- L10 MnNi: SOGGA11 volume 13 Å³ per atom [experiment: volume = 11.89 Å³/atom (diffraction)]
- Y2RuNi (P4/mmm): HSE12 (remark: doubtful) mean Fermi velocity 6.037 10⁵ m/s
- B1 InN, (110) in-plane biaxial strain of -2.4%, no out-of-plane cell relaxation: DFT (PBEsol) energy relative to the unstrained cell 20.75 meV/atom, mean in-plane stress, positive in tension -11.71 GPa
- In4NP2As (R3m), at p = 4 GPa: PET-MAD-S 1.6 (machine-learned potential) (remark: without LO-TO splitting) top optical phonon 540 cm⁻¹
- Ti2V4CN5 (P3m1): r2SCAN meta-GGA density of states within about 0.4 eV of the Fermi level 0.372 states/eV per atom, spin polarisation near the Fermi level 4.41 %, largest spin moment on one atom 0.504 μB
- NbVAl (Imma): HSE06 hybrid DFT density of states within about 0.4 eV of the Fermi level 0.598 states/eV per atom, highest zone-centre vibration of the computed cell 521.5 cm⁻¹
- CsAgH3 (I4/mmm): HSE06 hybrid DFT energy of formation 0.0 eV per atom
- NaH2N (P-421m), -1.5% biaxial strain in the (001) plane: DFT-LDA energy relative to the unstrained cell 0.991 meV/atom, mean in-plane stress, positive in tension -1.060 GPa
- Ga6Se5S (P3m1), +2.4% [1-100] uniaxial strain: r2SCAN meta-GGA calculated smallest direct gap 1.239 eV
- CsRbTe (P42/mmc): TASK mean electron mass 0.39 electron masses
- Ba2AuP (Fm-3m): SOGGA11 hole mass (harmonic mean over directions) 0.252 m_e, shear modulus (Hill average) 19.46 GPa, Young's modulus (Hill average) 47.63 GPa, elastic constant C11 69.62 GPa, elastic constant C12 8.31 GPa
- SrMnGe (P4/nmm): DFT (PBEsol) density of states within about 0.2 eV of the Fermi level 0.674 states/eV per atom, spin polarisation near the Fermi level -32.64 %, largest spin moment on one atom 2.293 μB [experiment: ordered moment = 3.29 μB (powder, for Mn, neutron diffraction)]